DFT results

HSE12s+SOC predicts that CoRh4Al5 (space group P4/m) has a computed E_gap of 0.00 eV.

HSE06 gives the La-Ag-Zn-In compound LaAg2ZnIn (space group Cmcm) a computed E_gap of 0.00 eV.

HSEsol predicts that ilmenite ZnSnO3 has a computed E_gap of 3.23 eV. Experiment gives ZnSnO3 (R-3) an optical gap of 3.7 eV (at an unstated temperature, by optical absorption).

r2SCANh+SOC predicts that LaTaO4 (space group I41/a) (+3.6% biaxial strain in the (001) plane, other dimensions held) has a computed E_gap of 6.02 eV.

HSE06+D3(BJ) predicts that MgBiSbF8 (space group Cm) has a computed E_gap of 5.83 eV.

LDA gives strontium magnesium carbide (SrMgC4) (space group Cmmm) a computed E_gap of 1.78 eV.

HSE06 gives Ga3AlPAs3 (space group Pmm2) (+1.5% uniaxial strain along [010], other dimensions held) a computed E_gap of 1.72 eV.

r2SCAN+rVV10 predicts that strontium manganese oxide (Sr3Mn2O8) (space group R-3m) has a computed E_gap of 1.64 eV.

HSE06 gives Sc2MoZn (space group P4/mmm) a computed E_gap of 0.00 eV.

HSE06 gives SrSbS2Cl (space group C2/m) a computed E_gap of 2.16 eV.

HSEsol predicts that VZn3 (space group P63/mmc) has a computed E_gap of 0.00 eV.

r2SCANh+SOC gives copper mercury aluminum sulfide (CuHg2AlS4) (space group I-42m) a computed E_gap of 1.28 eV.

LDA gives Hf2S2SeTe (space group P3m1) (on the lattice of Ti2S2SeTe) a computed E_gap of 0.00 eV.

HSE06 predicts that BaZnAgSnGe (space group Imm2) has a computed E_gap of 0.00 eV.

r2SCAN gives Ba4SSe3 (space group P4/mmm) (on the lattice of Sr4SSe3) a computed E_gap of 1.99 eV.

DD-r2SCANH predicts that indium gallium aluminum phosphide (In2GaAlP4) (space group P3m1) (at 6 GPa) has a computed E_gap of 1.92 eV. When Al0.25Ga0.25In0.5P (alloy, F-43m) at ambient pressure is measured, the band gap is 2.25 eV (disordered alloy, at direct-indirect crossover composition).

PBEsol gives the Pd-Cu-Zn-Al compound PdCuZnAl (space group P4mm) a computed E_gap of 0.00 eV.

PBEsol predicts that BaSbO3 (space group C2/m) (on the lattice of BaBiO3) has a computed E_gap of 0.71 eV. Measurements on unstrained BaSbO3 (breathing-distorted cubic perovskite, Fm-3m) find a smallest direct gap of 2.54 eV (powder, 300 K, diffuse reflectance spectroscopy).

WC gives SbSBr (space group C2/m) (at 8 GPa) a computed E_gap of 0.92 eV. In experiments on SbSBr (Pnma) at ambient pressure, the band gap is 2.2 eV.

HSE06 gives LaYMo2B2N2 (space group P4mm) a computed E_gap of 0.00 eV.

r2SCAN+rVV10 gives the Ti-Pd-Ag compound Ti4PdAg (space group Cmmm) a computed E_gap of 0.00 eV.

revM11 gives niobium rhodium germanide (NbRhGe) (space group F-43m) (+0.5% uniaxial strain along [110]) a computed E_gap of 5.83 eV.

PBEsol predicts that Ba2N2F (space group C2/c) (+1% biaxial strain in the (001) plane) has a computed E_gap of 0.00 eV.

r2SCAN predicts that ordered AlP0.75As0.25 (space group I-42m) (-1.2% uniaxial strain along [001]) has a computed E_gap of 1.72 eV.

r2SCANh predicts that Mg3ZnO4 (space group Pm-3m) (-4.5% uniaxial strain along [111]) has a computed E_gap of 4.11 eV.

HSEsol predicts that SeS (space group P1) (-1.5% biaxial strain in the (010) plane) has a computed E_gap of 2.48 eV.

HSE12s gives the Mo-Ir compound MoIr5 (space group Cmmm) a computed E_gap of 0.00 eV.

PBEsol predicts that Sr2PbS4 (space group P21/m) (on the lattice of Sr2GeS4) has a computed E_gap of 0.73 eV.

DD-RSH-CAM+SOC predicts that beta-Bi2Ti4O11 has a computed E_gap of 4.07 eV. In the lab, Bi2Ti4O11 (monoclinic, C2/c) shows an optical gap of 3.24 eV (powder, UV-Vis diffuse reflectance).

PBEsol gives Al5N2SbP2 (space group Cm) a computed E_gap of 0.00 eV.

HSE06 gives indium aluminum phosphide (InAl2P3) (space group I-4m2) (+1% biaxial strain in the (001) plane) a computed E_gap of 2.31 eV.

DSH gives Zn6S5O (space group Pm) a computed E_gap of 2.75 eV.